crystal  symmetry  system  functional  computed minimum direct band gap [eV]  experiment
β-tin nitride  P6₃/m  -  mBJ  1.293  Sn3N4 (γ, spinel, Fd-3m): band gap = 1.6 eV (direct, approximate)
alpha-B  R-3m  -  r2SCAN  2.033  B (amorphous): smallest direct gap = 1.38 eV (film, from spectral dependence of imaginary permittivity, optical constants)
LaScAl₂O₆  R32  -  PBE0  6.399  -
In₄Al₂As₃Sb₃  C2  -  PBEsol  0.188  -
Ge4SSe3  Pm  +1.2% uniaxial strain along [100]  HSE06@PBE  1.737  -
2H-copper gallium oxide  -  +3% biaxial strain in the (0001) plane  HSEsol  3.246  unstrained CuGaO2 (Pna21): band gap = 1.47 eV (powder, diffuse reflectance absorption edge)
La₂TaNbO₈  P2  -  r2SCAN  4.160  -
InAlN2  P3m1  -  LDA  0.992  Al0.5In0.5N (alloy, wurtzite, P63mc): optical gap = 2.56 eV (film, sputtered on sapphire, degenerate n-type 10^20-10^21 cm-3, Burstein-Moss shifted)
Ga₂AlAs₃  Cm  -1.5% uniaxial strain along [100]  AM05  0.453  -
W₂Mo₂S₃Se₅  P3m1  -2% biaxial strain in the (0001) plane  PBE+D3(BJ)  1.357  -
cubic potassium antimonide  Fm3̄m  at 1.5 GPa  HSEsol  1.876  K3Sb (cubic, Fm-3m): band gap = 1.4 eV (p-type photocathode)
Cs2SeBr6  Fm-3m  -1.2% uniaxial strain along [111]  HSE06@PBE  3.101  -